Simulation summary

According to DD-RSH-CAM, CuNa₅O₂Te (space group P4/mmm) has a computed maximum bandgap in the neighbourhood of the Fermi energy of 3.743 eV and a computed highest occupied to lowest unoccupied eigenvalue gap of 3.743 eV.

At the DFT (PBEsol) level, silver on the calcium site in pyrochlore calcium pyrotantalate (1 out of 8) shows a computed maximum bandgap in the neighbourhood of the Fermi energy of 2.061 eV and a computed highest occupied to lowest unoccupied eigenvalue gap of 0.189 eV.

At the HSE06+D3(BJ) level, selenium on the bromine site in Br₂Sr₂Te (space group P3̄m1) (1 out of 12) shows a computed maximum bandgap in the neighbourhood of the Fermi energy of 2.526 eV, a computed highest occupied to lowest unoccupied eigenvalue gap of 0.992 eV, a total spin moment per cell of 1 μ_B and a largest atomic spin magnetic moment of 0.453 μ_B.

According to HSE06+D3(BJ), aluminum on the mercury site in hexagonal mercuric oxide (1 out of 12) has a computed maximum bandgap in the neighbourhood of the Fermi energy of 1.392 eV and a computed highest occupied to lowest unoccupied eigenvalue gap of 0.000 eV. Experiment gives undoped HgO (Pnma) a band gap of 2.2 eV.

According to HSE06 hybrid DFT, zinc on the aluminum site in Al₂CdTe₄ (space group P4̄2m) (1 out of 8) has a computed maximum bandgap in the neighbourhood of the Fermi energy of 2.175 eV and a computed highest occupied to lowest unoccupied eigenvalue gap of 0.000 eV.

According to r2SCAN+rVV10, hydrogen on the oxygen site (4-fold site) in CaMoO₆Sc₂ (space group R3) (1 out of 24) has a computed maximum bandgap in the neighbourhood of the Fermi energy of 0.520 eV and a computed highest occupied to lowest unoccupied eigenvalue gap of 0.464 eV.

According to HSE06 hybrid DFT, Al₂AsIn₂P₃ (space group P3m1) has a computed maximum bandgap in the neighbourhood of the Fermi energy of 2.162 eV and a computed highest occupied to lowest unoccupied eigenvalue gap of 2.162 eV.

At the r2SCAN+SOC level, phosphorus on the silicon site (site 2 of 2) in Ge₄Si (space group Cm) (1 out of 6) shows a computed maximum bandgap in the neighbourhood of the Fermi energy of 0.422 eV and a computed highest occupied to lowest unoccupied eigenvalue gap of 0.000 eV. In experiments on undoped Ge0.8Si0.2 (diamond, random alloy, Fd-3m), the band gap is 0.85 eV (300 K).